{"compound": "Zr6NiTe2", "space_group": "P-62m", "method": "SevenNet-l3i5 (machine-learned potential)", "atomic volume [Å³/atom]": 21}
{"compound": "TiBr2", "space_group": "Fm-3m", "method": "DFT (LDA)", "net spin moment [Bohr magnetons per atom]": 0.7}
{"compound": "Mn3TeO6", "space_group": "R3", "method": "PET-OMat-S (machine-learned potential)", "lowest Γ-point phonon frequency excluding acoustic modes (imaginary reported as negative) [cm⁻¹]": 123.7}
{"compound": "PtNi3Al4", "space_group": "R3", "method": "MACE-MPA-0 (machine-learned potential)", "formation energy per atom [eV/atom]": -0.7}
{"compound": "marcasite-type RuSb2", "space_group": "Pnnm", "method": "DFT (PBE)", "lowest Γ-point phonon frequency excluding acoustic modes (imaginary reported as negative) [cm⁻¹]": 87.00}
{"compound": "In2GaSeS3", "space_group": "P3m1", "system": "at 4.5 GPa", "method": "DFT (LDA)", "D(E) averaged from about 0.2 eV below to about 0.2 eV above EF [states/eV per atom]": 0.443}
{"compound": "NbNi", "space_group": "P4/nmm", "system": "at 7.5 GPa", "method": "DFT (PBE)", "D(E) averaged from about 0.2 eV below to about 0.2 eV above EF [states/eV per atom]": 0.727, "average vF [10⁵ m/s]": 3.661}
{"compound": "GeCSi2O8", "space_group": "P3", "system": "at 10 GPa", "method": "DFT (r2SCAN)", "conduction-band effective mass [m0]": 0.70}
{"compound": "rutile-type ZrO2", "space_group": "P42/mnm", "system": "+0.5% biaxial strain parallel to (001)", "measured": "unstrained ZrO2 (P21/c): volume = 11.72 Å³/atom (diffraction)", "method": "DFT (PBEsol)", "atomic volume [Å³/atom]": 13}
{"compound": "YAl4N5", "space_group": "C2/m", "method": "MACE-MPA-0 (machine-learned potential)", "lowest Γ-point phonon frequency excluding acoustic modes (imaginary reported as negative) [cm⁻¹]": 129.5}
{"compound": "tetragonal PbTiO3", "space_group": "P4mm", "measured": "volume = 12.67 Å³/atom (158 K, diffraction)", "method": "PBEsol+U", "atomic volume [Å³/atom]": 12}
{"compound": "orthorhombic SiS2", "space_group": "Ibam", "measured": "highest zone-centre phonon = 630 cm⁻¹ (bulk chain structure of edge-sharing tetrahedra, Raman)", "method": "PET-MAD-S 1.6+D3(BJ) (machine-learned potential)", "remark": "without LO-TO splitting", "highest phonon wavenumber at q = 0 (without LO–TO splitting) [cm⁻¹]": 626}
{"compound": "ordered Na0.5Li0.5BaP", "space_group": "P-62m", "method": "DFT (PBE)", "conduction-band effective mass [m0]": 0.31}
{"compound": "In5AlP6", "space_group": "Cm", "method": "DFT (PBEsol)", "atomic volume [Å³/atom]": 24}
{"compound": "NbMoNi6", "space_group": "P-6m2", "method": "MACE-MPA-0 (machine-learned potential)", "formation energy per atom [eV/atom]": -0.2}
{"compound": "MoCr3O8", "space_group": "P2/m", "method": "PET-OMat-S (machine-learned potential)", "bulk modulus B0 [GPa]": 190}
{"compound": "CSiO4", "space_group": "Imm2", "system": "at 7.5 GPa", "method": "DFT (PBE)", "hole effective mass (harmonic mean over directions) [m0]": 1.587}
{"compound": "Li3Cd", "space_group": "Fm-3m", "method": "PET-OMat-S (machine-learned potential)", "lowest Γ-point phonon frequency excluding acoustic modes (imaginary reported as negative) [cm⁻¹]": 169.2}
{"compound": "ordered Cd0.5Zn0.5Se0.5Te0.5", "space_group": "Pm", "system": "+1% biaxial strain parallel to (001)", "method": "DFT (PBE)", "cell parameter a [angstrom]": 7.202, "lattice parameter b [angstrom]": 4.403, "unit-cell edge length c [angstrom]": 7.541, "calculated density [g/cc]": 5.338, "mean nearest-neighbour (NN) spacing [angstrom]": 2.606, "shortest Se nearest-neighbour distance [angstrom]": 2.489}
{"compound": "ZnGeCSe", "space_group": "I212121", "method": "DFT (r2SCAN)", "remark": "doubtful: it includes the strain energy of another functional's geometry", "formation energy per atom [eV/atom]": 0.1}
{"compound": "cubic SrTiO3", "space_group": "Pm-3m", "system": "+2.4% biaxial strain in the (001) plane, other dimensions held", "measured": "unstrained SrTiO3 (Pm-3m): band gap = 3.2 eV (298 K)", "method": "PBE+U", "theoretical bandgap energy [eV]": 2.0}
{"compound": "SnSiO4", "space_group": "Cmmm", "system": "-2% biaxial strain in the (001) plane", "method": "rigid-ion Morse (force field)", "atomic volume [Å³/atom]": 10}
{"compound": "Sr4CuCoN4", "space_group": "C2/m", "method": "DFT (PBEsol)", "atomic volume [Å³/atom]": 18}
{"compound": "Pb2HfTiO6", "space_group": "P4/mmm", "method": "WC", "remark": "doubtful", "conduction-band effective mass [m0]": 0.75}
{"compound": "Sc3CoBC3", "space_group": "Cm", "system": "uniaxially strained by -1.5% along [100]", "method": "DFT (PBE)", "cell parameter a [angstrom]": 12.80, "lattice parameter b [angstrom]": 3.422, "unit-cell edge length c [angstrom]": 4.438, "calculated density [g/cc]": 4.352, "mean nearest-neighbour (NN) spacing [angstrom]": 1.882, "shortest Co nearest-neighbour distance [angstrom]": 2.089}
{"compound": "2H-WSe2", "measured": "density = 9 g/cm³ (hexagonal), a = 3.28 Å", "method": "rVV10", "calculated density [g/cc]": 8.791, "mean nearest-neighbour (NN) spacing [angstrom]": 2.580, "cell parameter a [angstrom]": 3.360, "unit-cell edge length c [angstrom]": 13.21, "mean bond length between the W site and its 6 nearest neighbours [angstrom]": 2.580}
{"compound": "CsKH6SnO6", "space_group": "R3", "system": "+2% biaxial strain parallel to (0001)", "method": "DFT (r2SCAN)", "conduction-band effective mass [m0]": 0.43}
{"compound": "RhTa3O8", "space_group": "P2/m", "method": "DFT (PBEsol)", "remark": "doubtful: the average over energy may be far from the value at the Fermi level itself, and can even change the other way", "D(E) averaged from about 0.4 eV below to about 0.4 eV above EF [states/eV per atom]": 0.365}
{"compound": "TaGa3", "space_group": "I4/mmm", "system": "at 9 GPa", "method": "PW91", "D(E) averaged from about 0.2 eV below to about 0.2 eV above EF [states/eV per atom]": 0.178}
{"compound": "NaBiF2Br2", "space_group": "P4mm", "system": "keeping the NaBiF2Cl2 lattice", "method": "PBE0", "theoretical bandgap energy [eV]": 3.4}
{"compound": "MoReS2Se2", "space_group": "P3m1", "method": "DFT (LDA)", "D(E) averaged from about 0.2 eV below to about 0.2 eV above EF [states/eV per atom]": 0.603}
{"compound": "TlLuTe2", "space_group": "R-3m", "method": "DFT (PBE)", "lowest Γ-point phonon frequency excluding acoustic modes (imaginary reported as negative) [cm⁻¹]": 37.91}